| compound | symmetry | case | theory | remark | result | experimental value |
|---|---|---|---|---|---|---|
| CdZn5S6 | P3m1 | neutral Zn vacancy (site 3 of 5), 48-atom cell, from the pure elements | PBE+D3(BJ) | doubtful: it includes the strain energy of another functional's geometry | formation enthalpy 4.05 eV | - |
| (10-10) wurtzite aluminum nitride surface | - | thickness t = 8.1 Å | HSE06@PBE | - | theoretical E_gap 3.77 eV | bulk AlN (P63mc): band gap = 6.1 eV |
| CaSn3Se3S | No. 221 | - | MACE-MPA-0+D3(BJ) (machine-learned potential) | - | formation energy from the elements -0.91 eV/atom | - |
| (100) RuNiGeSi surface | No. 4 | thickness t = 9.4 Å | vdW-DF | - | E_vac − E_F 4.19 eV | - |
| (001) rock-salt cesium chloride surface | No. 225 | thickness t = 13.8 Å | HSE06@PBE | - | theoretical E_gap 5.94 eV | bulk CsCl (Pm-3m): band gap = 8.3 eV |
| (110) indium antimonide-I surface | - | thickness t = 14.1 Å | DFT-PBE | - | electron affinity χ 4.11 eV | electron affinity = 4.59 eV (single crystal, (110) face, photoelectric threshold minus gap) |
| β-lithium nitride | - | neutral hydrogen in an interstitial position (H_i), 24-atom supercell | DFT-PBEsol | - | largest displacement of a host atom 0.090 Å | - |
| (110) cubic gallium phosphide surface | - | thickness t = 5.8 Å | hybrid DFT (HSE06) | - | electron affinity χ 4.72 eV | electron affinity = 3.74 eV ((110) face, photoemission ionisation energy less the band gap) |
| silver sulfide (Ag2S) | No. 63 | - | HSE06@PBE | - | theoretical E_gap 1.53 eV | Ag2S (P21/c): band gap = 1.14 eV |
| Ti3MoAl8 | No. 44 | neutral missing aluminum atom (v_Al) (site 4 of 8), 24-atom supercell | DFT-PBEsol | - | electronic density of states near the Fermi level (within about 0.4 eV) 0.595 states/eV per atom | - |
| epsilon-Ag3Sn | - | - | vdW-DF-C09 | doubtful: it includes the strain energy of another functional's geometry | formation energy from the elements -0.04 eV/atom | formation enthalpy = -18.76 kJ/mol (298.15 K, solid-state EMF at 327-427 K) |
| (100) ordered Hf0.5Zr0.5Se2 surface | No. 119 | thickness t = 10.5 Å | DFT-PBE | - | theoretical E_gap 0.52 eV | - |
| ordered Mg0.25Cd0.25Zn0.5O | No. 156 | - | MACE-MPA-0 (machine-learned potential) | - | polycrystalline shear modulus in the Voigt-Reuss-Hill approximation 30.65 GPa; aggregate Young's modulus Y (VRH) 84.04 GPa; second-order elastic constant C11 150.0 GPa; second-order elastic constant C12 85.45 GPa; second-order elastic constant C13 83.60 GPa; second-order elastic constant C33 172.8 GPa | - |
| TaNb2CN2 | No. 71 | - | r2SCAN+rVV10 | - | electronic density of states near the Fermi level (within about 0.2 eV) 0.404 states/eV per atom | - |
| GeSi2O6 | No. 5 | - | HSE06@PBE | - | theoretical widest DOS gap near the Fermi level E_F 6.695 eV; theoretical highest occupied to lowest unoccupied eigenvalue gap 6.695 eV | - |
| tin (Sn) | No. 194 | (0001) facet, H-passivated thin film, t = 7.7 Å | DFT-PBE | - | theoretical E_gap 0.15 eV | bulk Sn (α, Fd-3m): band gap = 0.0 eV (0 K) |
| (110) CuAsN2 surface | No. 122 | thickness t = 8.0 Å | DFT-PBE | doubtful: it includes the strain energy of another functional's geometry | surface energy σ 0.63 J/m2 | - |
| ordered Hf0.5ZrTi0.5S3O | No. 5 | - | DFT-PBEsol | - | theoretical E_gap 0.65 eV | - |
| Ti4C3N | R-3m | (11-20) surface, 6.0 Å film | BLYP | - | E_vac − E_F 2.97 eV | - |
| GeSb2Se4 | - | sheet | DFT-PBEsol | doubtful | E_vac − E_F 5.55 eV | - |
| In4BP5 | No. 8 | - | DFT (r2SCAN) | - | mean In–neighbor distance (4 nearest neighbors) 2.537 Å | - |
| ScInAlN3 | No. 156 | neutral scandium-on-aluminum antisite (Sc_Al), (0001) biaxial strain ε = -1.5%, 24-atom cell, relative to the pure elements | DFT-PBE | doubtful: it includes the strain energy of another functional's geometry | formation enthalpy -0.89 eV | - |
| (100) AgIn surface | No. 12 | thickness t = 12.0 Å | WC | - | E_vac − E_F 4.19 eV | - |
| TiMoP2 | Imm2 | (010) surface, 9.9 Å film | DFT-PBE | - | E_vac − E_F 4.60 eV | - |